Within HSE06 hybrid DFT, MgS in P63mc, No. 186 (-1.5% biaxial strain in the (11-20) plane) is found to have a calculated band gap of 4.55 eV. MoSTe in R3m, No. 160 (-2.4% biaxial strain in the (0001) plane, other dimensions held) was studied in r2SCAN+D3(BJ) (remark: without LO-TO splitting), where its highest Γ-point phonon frequency equals 429 cm⁻¹. Within MS2, Ag3Ga4 in Amm2, No. 38 is found to have a DOS within ~0.2 eV of E_F of 0.317 states/eV per atom. ordered PdGe0.25Si0.75 in R3, No. 146 was studied in DFT (PBEsol), where its DOS within ~0.2 eV of E_F equals 0.304 states/eV per atom. Within DFT (PBE), ordered ZnSe0.4Te0.6 in R3m, No. 160 is found to have an average volume per atom of 27.1 A^3/atom. Within MACE-MPA-0 (machine-learned potential), PdAg4Cd2Au in R-3m, No. 166 is found to have a C11 of 145.0 GPa, a C12 of 74.06 GPa, a C13 of 53.15 GPa, a C33 of 163.2 GPa and a C44 of 15.29 GPa. As measured, MnCuSb (F-43m) has an ordered moment of 3.9 μB (for Mn, at a low temperature, by neutron diffraction, on a powder and a single crystal). semi-Heusler MnCuSb (on the lattice of MnPtSb) was studied in WC+SOC, where its DOS within ~0.2 eV of E_F equals 0.499 states/eV per atom, its Fermi velocity averaged over the Fermi surface equals 5.203 10⁵ m/s and its largest atomic spin magnetic moment equals 3.989 Bohr magnetons. Within r2SCAN meta-GGA, Ga4P2AsSb in Pm, No. 6 is found to have an average volume per atom of 22.9 A^3/atom.